PET-MAD-S 1.6 (machine-learned potential) run on Pb5STe4 (I4/mmm), at 4.5 GPa finished: volume = 30.5 Å³/atom
DFT (PBEsol) run on TiZrCa₂O₆ (No. 123) finished: volume = 12.6 Å³/atom
MACE-MPA-0 (machine-learned potential) run on FeRbCl₃ (No. 194), (0001) in-plane biaxial strain of -2% finished: volume = 25.6 Å³/atom
DFT (PBE) run on mercuric telluride (HgTe) (No. 194) finished: volume = 37.8 Å³/atom [experiment: HgTe (F-43m): volume = 33.50 Å³/atom (diffraction)]
DFT (PBEsol) run on CuNaO (No. 139) finished: volume = 15.0 Å³/atom [experiment: volume = 15.27 Å³/atom (diffraction)]
DFT (PBEsol) run on VTaO₅ (No. 11), under an applied pressure of 5 GPa finished: volume = 12.5 Å³/atom [experiment: VTaO5 (Pnma) at ambient pressure: volume = 16.19 Å³/atom (diffraction)]
DFT (PBE) run on TaSi₄C₅ (No. 160) finished: volume = 11.3 Å³/atom
DFT (PBEsol) run on Fe13Ni3 (P4/mmm) finished: volume = 11.0 Å³/atom
r²SCAN+SOC run on SnMgSiO₅ (No. 38), [001] axis strained uniaxially by +1.6% finished: volume = 11.1 Å³/atom
EAM (force field) run on AgCu (P4/mmm), -1.5% uniaxial strain along [001] finished: volume = 14.6 Å³/atom
DFT (PBE) run on NiPtCoFe (No. 47) finished: volume = 12.5 Å³/atom
PET-OMat-S (machine-learned potential) run on ZrV5CN5 (P3m1) finished: volume = 9.3 Å³/atom